| formula | symmetry | system | measured | theory | remark | result |
|---|---|---|---|---|---|---|
| Pb2HgCl6 | C2/m | no spin | - | r²SCAN | - | ρ 5.37 g/cm³; cohesive energy of the solid 2.70 eV/atom |
| monoclinic LiMnO2 | - | - | LiMnO2 (Pmmn): formation enthalpy -839.4 kJ/mol (powder, 300 K) | GGA-PBE | - | formation energy -1.85 eV/atom |
| Sr2Bi2O3Se2 | C2 | - | - | r²SCAN | - | formation energy -1.80 eV/atom |
| LiMn3Te4 (lithium manganese telluride) | R-3m | - | - | r²SCAN | - | magnetic moment 0.52 Bohr magnetons per atom |
| intermetallic TmMg3TlPb3 | P6_3/mmc | - | - | r²SCAN | - | ρ 8.50 g/cm³; DOS(E_F) 0.368 per eV per atom |
| TbNiGe2 | Cmcm | - | - | GGA-PBE | - | ρ 8.34 g/cm³; formation energy with respect to competing phases -14 meV per atom; DOS(E_F) 0.41 per eV per atom |
| CaHBO3 | P2_1 | - | - | HSE | - | theoretical direct gap E_g^dir 6.37 eV; ρ 2.54 g/cm³; formation energy with respect to competing phases 9 meV per atom |
| MnBr2 (manganese bromide) | C2/m | - | MnBr2 (trigonal, P-3m1): ordered moment 5 μB (for Mn, 1.35 K) | r²SCAN+U+rVV10 | - | maximum on-site magnetic moment 4.55 Bohr magnetons; saturation magnetic polarisation J_s 0.24 T; FM stabilisation energy against the most favourable competing order -20 meV per magnetic atom |
| Ba3Mn4Pd2As6 | I4/mmm | - | - | r²SCAN | - | formation energy -0.92 eV/atom |
| TiNb2MoN4 (titanium niobium molybdenum nitride) | R-3m | - | - | GGA-PBE | - | shear modulus 194 GPa; elastic modulus (E) 482 GPa |
| Ti3Re3Ge2Si | P-62m | - | - | r²SCAN | - | formation energy -0.68 eV/atom |
| Sr3Fe3W2O12 (strontium iron tungsten oxide) | C2 | - | - | r²SCAN+U | - | theoretical direct gap E_g^dir 1.90 eV |
| BaAuO2Br | Ama2 | compare: mixture | - | RPBE | - | volume calculated with the RPBE functional 24.05 Å3/atom; formation energy computed using the RPBE functional -1.121 eV/atom |
| BaP6Te | P2_1/m | - | - | HSE | - | theoretical direct gap E_g^dir 2.11 eV |
| La4Sn2BrCl3 | P3m1 | gap: HSE06, wavelength: 589, thickness: 500 | - | an independent-particle absorption spectrum (r²SCAN+rVV10, shifted to HSE06's gap) | - | theoretical offset of the absorption edge above E_g 0.41 eV; RI at 589 nm 3.03; birefringence Δn at 589 nm 2.017 |
| Na3GaGeO5 | Pna2_1 | - | - | r²SCAN | - | magnetic moment 0.00 Bohr magnetons per atom |
| RhIrO4 (rhodium iridium oxide) | P-42_1m | - | - | r²SCAN | the magnetic order is undecided | maximum on-site magnetic moment 0.19 Bohr magnetons; saturation magnetic polarisation J_s 0.00 T; magnitude of the spin polarisation P at the Fermi energy 0.0 % |
| Tl2HgGeSe4 | I-42m | - | - | r²SCAN+rVV10 | - | shear modulus 13 GPa; elastic modulus (E) 35 GPa |
| Mn2CoCuSb2 (manganese cobalt copper antimonide) | R3m | - | - | r²SCAN | - | ρ 7.55 g/cm³; formation energy with respect to competing phases 8 meV per atom; cohesive energy of the solid 3.53 eV/atom; DOS(E_F) 0.31 per eV per atom |
| Sr(ClO4)2 | I-4 | - | - | r²SCAN | - | magnetic moment 0.00 Bohr magnetons per atom |
| intermetallic Na3LiBi2 | P321 | - | - | r²SCAN | - | magnetic moment 0.00 Bohr magnetons per atom |
| FeSbS | P21/c | - | - | GGA-PBEsol | - | magnetic moment 0.00 Bohr magnetons per atom |
| CuAu-ordered CuAlS2 | - | - | CuAlS2 (I-42d): band gap 3.49 eV (300 K, optical) | r²SCAN | - | theoretical band gap E_g 1.96 eV |
| Sr2FeRuO6 (strontium iron ruthenium oxide) | Fm-3m | - | - | r²SCAN+U | - | ρ 5.87 g/cm³ |
| CaTi2O5 (calcium titanium oxide) | C2/m | - | - | r²SCAN | - | formation energy -3.25 eV/atom |
| TiWNi2B2 (titanium tungsten nickel boride) | Pmn2_1 | - | - | r²SCAN | - | theoretical band gap E_g 0.00 eV |
| BaCuN (barium copper nitride) | C2/c | - | - | GGA-PBE | - | ρ 5.65 g/cm³; formation energy with respect to competing phases -29 meV per atom; cohesive energy of the solid 3.93 eV/atom; DOS(E_F) 0.03 per eV per atom |
| Cs2Al2O(PO4)2 | P-1 | - | Cs2Al2O(PO4)2 (triclinic): density 3.502 g/cm³ (single crystal, calculated from X-ray cell) | r²SCAN | - | ρ 3.48 g/cm³; formation energy with respect to competing phases -42 meV per atom; cohesive energy of the solid 5.52 eV/atom |
| alpha-SnS | - | - | formation enthalpy -24 kcal/mol (herzenbergite) | r²SCAN+rVV10 | - | formation energy -0.52 eV/atom |
| YAlF6 | Fm-3m | - | - | GGA-PBE | - | ρ 2.96 g/cm³; formation energy with respect to competing phases -17 meV per atom; cohesive energy of the solid 5.66 eV/atom |
| NaGa2H7 | C2/c | - | - | r²SCAN | - | magnetic moment 0.00 Bohr magnetons per atom |
| CsNbO3 | P-1 | - | - | r²SCAN | - | shear modulus 15 GPa; elastic modulus (E) 39 GPa |